Computed values

r2SCAN+SOC predicts that Ga5Sb3Se3 in Pmm2 has an E_f of -0.41 eV atom⁻¹.
DFT-LDA gives BaY2O4 in Fd-3m (remark: doubtful: it includes the strain energy of another functional's geometry) an E_f of -3.67 eV atom⁻¹.
r2SCAN+D3(BJ) predicts that TeBiI in P3m1 has an E_f of -0.53 eV atom⁻¹. When it is measured, the formation enthalpy is -82.58 kJ/mol, or -0.2853 eV/atom (298 K, EMF data of Aliev and Babanly 2008).
PET-OMat-S (machine-learned potential) predicts that Y4SeS5 in P-1 has an E_f of -2.06 eV atom⁻¹.
DFT (PBEsol) gives BaIn2TeSe3 in C2 an E_f of -0.92 eV atom⁻¹.
SevenNet-0 (machine-learned potential) gives Na2In2SiGe3O12 in P1 an E_f of -1.92 eV atom⁻¹.
DFT-LDA predicts that KAuTe in P63/mmc has an E_f of -0.61 eV atom⁻¹.
r2SCAN meta-GGA gives Au2In in Fd-3m an E_f of -0.05 eV atom⁻¹.
TPSS predicts that MgCd2ZnS2O2 in Pm (remark: doubtful: it includes the strain energy of another functional's geometry) has an E_f of -1.20 eV atom⁻¹.
HSE06 hybrid DFT predicts that Au2Zn in I4/mmm has an E_f of -0.19 eV atom⁻¹.
DFT (PBEsol) gives Sc2ZrGaN in P4/mmm an E_f of -1.18 eV atom⁻¹.
r2SCAN meta-GGA gives Hf2IrCo3 in R-3m (remark: doubtful: the cells may be in different spin or electronic states, so their differences needn't come from the stated change) an E_f of -0.49 eV atom⁻¹.
OFR2 gives LaHf2Al4 in I4/mmm an E_f of -0.39 eV atom⁻¹.
vdW-DF3-opt2 predicts that PbF3 in Fm-3m (remark: doubtful: it includes the strain energy of another functional's geometry) has an E_f of -2.19 eV atom⁻¹.
vdW-DF-cx gives Sr2Cu3Ge in R-3m (remark: doubtful: it includes the strain energy of another functional's geometry) an E_f of -0.14 eV atom⁻¹.
r2SCAN+rVV10 predicts that SnMgSe2 in P63mc has an E_f of -0.84 eV atom⁻¹.